* Sc3ReSi3 (Pnma): DFT-r2SCAN (remark: the magnetic order is undecided) largest site-resolved magnetic moment 0.22 μB, net magnetization 0.03 T, absolute DOS spin polarization at EF 16 %, min(E_non-FM) − EFM 0.0 meV per magnetic atom
* CaZn2F6 (Pbcn), ion: Mn2+: r2SCAN+U, scaled to measurement Mn²⁺ emission energy (r2SCAN+U) 2.251 eV
* Cd2Nb2O7 (Fd-3m), (331) surface: DFT-r2SCAN (remark: may be polar) γ_surf 1.28 J/m²
* Y6UO12 (R-3): r2SCAN+rVV10 K0 151 GPa
* Zn3Mo2O9 (P21/m): DD-r2SCANH with spin-orbit coupling DD-r²SCANH Eg(min. direct) − Eg(fundamental) 0.07 eV
* SrPtGa (Pnma): DFT-r2SCAN mean atomic volume 21.9 Å3/atom
* Magnéli phase V5O9 (P-1): r2SCAN+U+rVV10 net magnetic moment μ 0.50 μB per atom
* Cr3Si4 (I4/mmm): DFT-PBEsol K0 197 GPa
* Sr2(O2)F2(0 0 1) surface (C2/m): DFT-r2SCAN ionization energy 4.86 eV
* C14 ZrFe2: DFT-r2SCAN K0 134 GPa; vs lab value: ZrFe2 (Fd-3m): bulk modulus = 148.2 GPa (longitudinal and transverse sound velocities)
* Sm3Fe2Ge7 (Cmmm): DFT-r2SCAN shear modulus of elasticity 47 GPa, modulus of elasticity 119 GPa
* PbTi2O6 (Pbcn): DFT-HSE06 theoretical band gap Eg 3.29 eV